DFT results

A sheet of BN was studied in HSE, where its valence band maximum below the vacuum level equals 6.57 eV.
The (11-20) surface of InBP2 (R3m) (3.6 Å film) was studied in GGA-PBEsol, where its valence band maximum below the vacuum level equals 5.40 eV.
The (11-20) surface of RbLuOS (R3m) (5.5 Å film) was studied in HSE06@PBE, where its valence band maximum below the vacuum level equals 4.97 eV.
Within vdW-DF-cx, a sheet of monoclinic ordered Hf0.5Zr0.5S2 (P2/m) (2-layer slab) is found to have a valence band maximum below the vacuum level of 6.28 eV.
As measured, TiO2 (P42/mnm) has an ionisation energy of 7.36 eV (single crystal, (001) face, photoelectron spectroscopy). The (001) facet of orthorhombic titanium oxide TiO2 (Pnma) (d_slab = 13.5 Å) was studied in GGA-PBEsol, where its valence band maximum below the vacuum level equals 6.64 eV.
Within revPBE+D3(BJ), the (100) facet of orthorhombic indium gallium nitride InGa2N3 (Cmc21) (d_slab = 9.9 Å) is found to have a valence band maximum below the vacuum level of 5.99 eV.
A sheet of Hf2Sn2TeS3Se4 was studied in GGA-PBE, where its valence band maximum below the vacuum level equals 5.86 eV.
The (100) facet of orthorhombic indium iodide InI (Cmcm) (d_slab = 9.5 Å) was studied in r2SCAN+D4, where its valence band maximum below the vacuum level equals 5.41 eV.
The (110) facet of tetragonal rhodium tantalum oxide RhTaO4 (I41md) (d_slab = 7.1 Å) was studied in r²SCAN, where its valence band maximum below the vacuum level equals 6.85 eV.
The (001) facet of monoclinic yttrium niobium oxide YNbO4 (P2/c) (d_slab = 10.5 Å) was studied in GGA-PBEsol, where its valence band maximum below the vacuum level equals 7.22 eV.
A sheet of Sb2Te3 was studied in HSE, where its valence band maximum below the vacuum level equals 5.41 eV.
Within HSE06@PBE, the (100) surface of GaAlP2 (P-4m2) (9.7 Å film) is found to have a valence band maximum below the vacuum level of 5.98 eV.
Within PBE+D3(BJ), a sheet of hexagonal indium sulfide InS (P63/mmc) (3-layer slab) is found to have a valence band maximum below the vacuum level of 6.00 eV.
The (100) facet of orthorhombic GaB2N3 (Imm2) (d_slab = 6.8 Å) was studied in HSE06@PBE, where its valence band maximum below the vacuum level equals 6.65 eV.
Within HSE, the (100) facet of tetragonal aluminum vanadium oxide AlVO4 (I-4m2) (d_slab = 7.4 Å) is found to have a valence band maximum below the vacuum level of 9.07 eV.
A neutral tellurium vacancy (site 3 of 6) in a sheet of ScBiSb2Te6 (20-atom simulation cell) was studied in GGA-PBEsol (remark: doubtful), where its valence band maximum below the vacuum level equals 4.77 eV.
A sheet of monoclinic BiSbTe3 (Cm) (2-layer slab) was studied in PBE+D3, where its valence band maximum below the vacuum level equals 4.78 eV.
A (10-10) film of cadmium selenide CdSe (ca. 11 Å thick, outermost selenium exchanged for sulfur) was studied in GGA-PBE, where its valence band maximum below the vacuum level equals 5.90 eV.
Within revPBE, the (11-20) facet of trigonal rubidium platinum palladium carbide Rb4PtPdC4 (P-3m1) (d_slab = 10.7 Å) is found to have a valence band maximum below the vacuum level of 1.64 eV.
Within PBE+U, a sheet of orthorhombic MnOF (Pnma) (2-layer slab) is found to have a valence band maximum below the vacuum level of 7.66 eV.
Within LDA, a sheet of SnGeSe2 (Pmc21) (1 layer) (remark: doubtful) is found to have a valence band maximum below the vacuum level of 4.89 eV.
A sheet of Bi2SSeTe (R3m) (3 layers) was studied in PBE+D3(BJ) (remark: doubtful), where its valence band maximum below the vacuum level equals 5.78 eV.
Within revTPSS, the (100) surface of CsAuBr3 perovskite (I4/mmm) (15.9 Å film) is found to have a valence band maximum below the vacuum level of 6.26 eV.
Within LDA, the (001) facet of cubic ZrOS (d_slab = 11.3 Å) is found to have a valence band maximum below the vacuum level of 4.89 eV.